Computed values

PBEsol run on SrBi2NbO6 (space group R3) finished: volume per atom = 15.0 Å³/atom
PET-OMat-S (machine-learned potential) run on dihafnium silicide (space group I4/mcm), +3% strain applied along the [100] axis finished: volume per atom = 19.0 Å³/atom
r2SCAN run on TiCu2Al (space group Pm-3m) finished: volume per atom = 13.6 Å³/atom; vs measured: TiCu2Al (Fm-3m): volume = 13.66 Å³/atom (diffraction)
PET-OMAD-S (machine-learned potential) run on hexagonal cadmium sulphide finished: volume per atom = 24.8 Å³/atom; vs measured: volume = 25.12 Å³/atom (diffraction)
r2SCAN run on TiPdPb (space group F-43m) finished: volume per atom = 20.5 Å³/atom
PBEsol run on V2Rh3 (space group Immm) finished: volume per atom = 13.3 Å³/atom
HSE06+D3 run on mercury(II) chloride (space group Pnma) finished: volume per atom = 29.3 Å³/atom; vs measured: volume = 27.37 Å³/atom (diffraction)
r²SCAN+D3(BJ) run on C4H4GaI3N2 (space group P-1), under 4 GPa finished: volume per atom = 15.8 Å³/atom; vs measured: C4H4GaI3N2 (P-1) at ambient pressure: volume = 19.56 Å³/atom (123 K, diffraction)
PBEsol run on barium stannate (space group Pm-3m), under 12 GPa finished: volume per atom = 13.1 Å³/atom; vs measured: BaSnO3 (Pm-3m) at ambient pressure: volume = 13.87 Å³/atom (diffraction)
PBEsol run on ScPTe (space group P4/nmm) finished: volume per atom = 21.4 Å³/atom
r2SCAN run on Mg2Hf2Sc (space group I4/mmm) finished: volume per atom = 22.2 Å³/atom
MACE-MPA-0 (machine-learned potential) run on CuZn2GaTe4 (space group I-42m) finished: volume per atom = 29.2 Å³/atom
PBEsol run on CsAu (space group Pm-3m), at 8 GPa finished: volume per atom = 27.9 Å³/atom; vs measured: CsAu (Pm-3m) at ambient pressure: volume = 38.60 Å³/atom (293 K, diffraction)
LDA run on nickel dioxide (space group I41/amd) finished: volume per atom = 9.6 Å³/atom
r2SCAN run on NiTiSb2O8 (space group Cmmm) finished: volume per atom = 11.0 Å³/atom
PBEsol run on Zn3SnSe2Te2 (space group R3m) finished: volume per atom = 22.2 Å³/atom